Calculated properties

optPBE-vdW run on ZrPt2S2Te4 [P3m1], at 0.5 GPa finished: volume = 25.0 Å³/atom
r2SCAN run on CsSnBr3 [I4/mcm] finished: volume = 39.2 Å³/atom
r²SCANh+SOC run on CaMg2ZnBi2N6 [P1] finished: volume = 15.0 Å³/atom
AM05 run on ordered Mg0.75Zn0.25O [Cmmm], at 6 GPa finished: volume = 9.3 Å³/atom
GFN1-xTB (tight binding) run on GaAl2BP4 [R3m], -2.4% (0001) biaxial strain finished: volume = 18.7 Å³/atom
PET-OMAD-S (machine-learned potential) run on InAl2As3 [I-4m2] finished: volume = 24.5 Å³/atom
BEEF-vdW run on Ni2AgSb [Fm-3m] finished: volume = 15.2 Å³/atom
HSE06 run on AgHg2BSe2S2 [Pmn21] finished: volume = 22.4 Å³/atom
PBEsol run on Cu2O [Pn-3m], at 8 GPa finished: volume = 11.9 Å³/atom; vs measured: Cu2O (Pn-3m) at ambient pressure: volume = 12.96 Å³/atom (diffraction)
AM05 run on RbNaMgO2 [C2/c], +1.5% biaxial strain in the (001) plane finished: volume = 16.7 Å³/atom
MS-PBEl run on TlLiCu2Br4 [I222] finished: volume = 31.1 Å³/atom
PET-OMAD-S (machine-learned potential) run on spinel ZnGa2O4 [Fd-3m] finished: volume = 10.4 Å³/atom
SCAN run on L12 TiPd3 finished: volume = 14.6 Å³/atom; vs measured: volume = 13.94 Å³/atom (diffraction)
MACE-MPA-0 (machine-learned potential) run on NiCu3 [Pmmm] finished: volume = 11.7 Å³/atom
HSE06 run on HfTa5N6 [P-6m2] finished: volume = 10.6 Å³/atom
PBEsol run on TiAuAl [I4mm] finished: volume = 15.9 Å³/atom
mBEEF run on FeRuIr6 [Cmmm] (remark: not the ground state; doubtful) finished: volume = 13.4 Å³/atom
PBEsol run on LaScV2O8 [I-4m2] finished: volume = 13.3 Å³/atom
HSE06 run on ordered Mg0.2Cd0.8O [I-4], uniaxial strain ∥ [001]: -2.25% finished: volume = 15.2 Å³/atom
r2SCAN run on PtB [Cmcm] finished: volume = 10.8 Å³/atom; vs measured: PtB (P63/mmc): volume = 9.91 Å³/atom (diffraction)
r2SCAN run on CuZnSn2Sb4 [I-4], at 4.5 GPa finished: volume = 28.3 Å³/atom
PBEsol run on MgGa2SnN4 [Pmm2] finished: volume = 12.6 Å³/atom
SOGGA run on HgTe [F-43m], -2.4% (001) biaxial strain finished: volume = 33.6 Å³/atom; vs measured: unstrained HgTe (F-43m): volume = 33.85 Å³/atom (diffraction)
PBEsol run on TaCrMn [Imma] finished: volume = 13.1 Å³/atom
PBEsol run on Cs2SeI4 [I4/mmm], +2.4% (001) biaxial strain finished: volume = 50.8 Å³/atom
PET-OMAD-S+D3(BJ) (machine-learned potential) run on IBr3 [P-1], at 3 GPa finished: volume = 27.3 Å³/atom
HSE06 run on RbBrF2 [P63/mmc], -2% (0001) biaxial strain finished: volume = 27.4 Å³/atom
MACE-MPA-0 (machine-learned potential) run on TiNbCr4 [F-43m] finished: volume = 13.8 Å³/atom
SevenNet-0 (machine-learned potential) run on NaO [P63/mmc], at 4.5 GPa finished: volume = 11.9 Å³/atom; vs measured: NaO (P-62m) at ambient pressure: volume = 12.48 Å³/atom (diffraction)
LDA run on ScSbO4 [Cmmm] finished: volume = 11.4 Å³/atom
r2SCAN run on RbLiSnCl6 [P312] finished: volume = 30.1 Å³/atom
PBEsol run on YSc2 [R-3m] finished: volume = 25.8 Å³/atom